Compound & Space group & Case & measured & Theory & Remark & Result \\
\hline
rock-salt lanthanum monotelluride & - & - & volume = 33.32 Å³/atom (diffraction) & r2SCAN meta-GGA & - & atomic volume 34 Å^3/atom \\
TiLu$_{2}$O$_{5}$ & Cmcm, no. 63 & - & - & DD-r2SCANH with spin-orbit coupling & - & calculated band-gap energy 5.7 eV \\
ordered ZnSn$_{0.5}$Si$_{0.5}$P$_{2}$ & I$\bar{4}$, no. 82 & Al$_{i}$ defect & - & r2SCAN, against HSE06's band edges & - & deepest defect level measured from the nearest band edge 0.87 eV \\
trizirconium tetranitride (Zr$_{3}$N$_{4}$) & Pnma, no. 62 & (100) facet & - & r2SCAN meta-GGA & - & surface energy σ 1.6 J/m2 \\
CoYPO & P4/nmm, no. 129 & - & - & r2SCAN meta-GGA & - & atomic volume 14 Å^3/atom \\
Ir$_{3}$Sc$_{5}$ & P6$_{3}$/mcm, no. 193 & - & - & r2SCAN meta-GGA & - & magnetic moment 0.0 μ_B/atom \\
wurtz-stannite CdAg$_{2}$GeS$_{4}$ & - & - & CdAg2GeS4 (Pna21): band gap = 2.32 eV (UV/vis/NIR diffuse reflectance) & DD-RSH-CAM & - & calculated fundamental gap at the DD-RSH-CAM level 2.38 eV \\
NaInCl4 & C2/m & - & - & r2SCAN+rVV10 & - & magnetic moment 0.0 μ_B/atom \\
3R β-indium sesquiselenide & - & - & - & rev-vdW-DF2 & - & magnetic moment 0.0 μ_B/atom \\
SnPtTe & P2$_{1}$3, no. 198 & - & - & HSE06 with spin-orbit coupling & - & offset of the lowest direct bandgap above the fundamental bandgap (HSE06 hybrid functional with spin–orbit interaction) 0.22 eV; SOC-induced band gap narrowing (HSE06) -0.02 eV \\
AlPbCa$_{2}$F$_{9}$ & P$\bar{1}$, no. 2 & - & - & HSE06 hybrid DFT & - & calculated band-gap energy 7.4 eV \\
Al7W12TcO48 & P1 & - & - & r2SCAN meta-GGA & the magnetic order is undecided & magnetic moment 0.0 μ_B/atom \\